Calculations on the (11-20) facet of BAlN2 (P3m1, No. 156) (8.6 Å film) with hybrid DFT (HSE06) yield a calculated VBM–CBM gap of 3.80 eV.
With DFT (LDA), we obtain for a (111)-oriented film of copper (Cu) (about 8 Å thick, with Al for the outermost Cu) a calculated VBM–CBM gap of 0.00 eV.
With hybrid DFT (HSE06), we obtain for the (110) facet of zinc-blende SnGe (8.7 Å film, hydrogen-capped) a calculated VBM–CBM gap of 1.39 eV.
Calculations on the (010) facet of InGaN2 (indium gallium nitride) (Cm, No. 8) (5.0 Å film) with DFT (PBEsol) yield a calculated VBM–CBM gap of 0.63 eV. Experimentally, In0.5Ga0.5N (alloy, wurtzite, P63mc) has a band gap of 1.75 eV (film, 295 K, optical absorption).
Calculations on Hf2Te2H3F (Fmmm) with hybrid DFT (HSE06) yield a calculated VBM–CBM gap of 0.00 eV.
Calculations on Co3NiSi2 (cobalt nickel silicide) (P21/m, No. 11) with DFT (LDA) yield a calculated VBM–CBM gap of 0.00 eV.
With HSE06@PBE, we obtain for Ga2In3AlSe4S2 (Cm, No. 8) a calculated VBM–CBM gap of 1.53 eV.
Calculations on Sb2Te3 (R-3m) with HSE06+D3(BJ) (remark: doubtful: the step to a band edge, which was taken from another method's bands, may not hold here) yield a calculated VBM–CBM gap of 0.00 eV. Experimentally, it has a band gap of 0.3 eV (tetradymite, 298 K).
Calculations on the (010) facet of NaLiAl2O4 (sodium lithium aluminum oxide) (C2/m, No. 12) (4.3 Å film) with DFT (PBE) yield a calculated VBM–CBM gap of 2.40 eV.
With HSEsol, we obtain for Pb2HfSnO6 (lead hafnium tin oxide) (Pmm2, No. 25) a calculated VBM–CBM gap of 3.40 eV.
Calculations on a (100) film of ZrTiSi2 (about 7 Å thick (on the ordered crystal's own axes), with Co for the outermost Ti) with RPBE yield a calculated VBM–CBM gap of 0.00 eV.
With HSEsol, we obtain for theta-Al2O3 (C2/m) a calculated VBM–CBM gap of 6.14 eV. As measured, it has a band gap of 7.4 eV (θ).
With PBE+D3, we obtain for a sheet of 2H-SnS2 (P-3m1) (2 layers) a calculated VBM–CBM gap of 1.51 eV. Experiment gives SnS2 (P-3m1) a band gap of 2.27 eV (monolayer).
Calculations on fcc nickel with DFT (LDA) yield a calculated VBM–CBM gap of 0.00 eV. Experiment gives Ni (Fm-3m) a band gap of 0 eV (a metal, no gap).
With revPBE, we obtain for a (110)-oriented film of intermetallic CoTi (about 8 Å thick, with Pt for the outermost Ti) a calculated VBM–CBM gap of 0.00 eV.
Calculations on the (010) facet of Ge2STe (Cm, No. 8) (8.1 Å film) with HSE03 yield a calculated VBM–CBM gap of 1.30 eV.
Calculations on GeSi2 (P3m1, No. 156) with hybrid DFT (HSE06) yield a calculated VBM–CBM gap of 1.12 eV.
Calculations on the (11-20) facet of SrZnAlSi2 (strontium zinc aluminum silicide) (P3m1, No. 156) (8.3 Å film) with DFT (r2SCAN) yield a calculated VBM–CBM gap of 0.00 eV.
With HSE06@PBE, we obtain for the (110) surface of Al2PAs (Pmn21) (3.4 Å film) a calculated VBM–CBM gap of 3.47 eV.
With DFT (PBE), we obtain for SnRbCsBr2Cl4 (I-4m2, No. 119) a calculated VBM–CBM gap of 2.04 eV.
Calculations on YZrCo6B4 (yttrium zirconium cobalt boride) (P6/mmm, No. 191) with WC yield a calculated VBM–CBM gap of 0.00 eV.
With SCAN, we obtain for LiBeAs (P4/nmm) a calculated VBM–CBM gap of 1.39 eV.
With B3LYP, we obtain for antiperovskite SnCa3O (Pm-3m, No. 221) a calculated VBM–CBM gap of 0.83 eV.
Calculations on the (0001) facet of corundum-type gallium oxide (9.0 Å film) with HSE06@PBE yield a calculated VBM–CBM gap of 4.62 eV. As measured, bulk Ga2O3 (α, corundum, R-3c) has a band gap of 5.1 eV.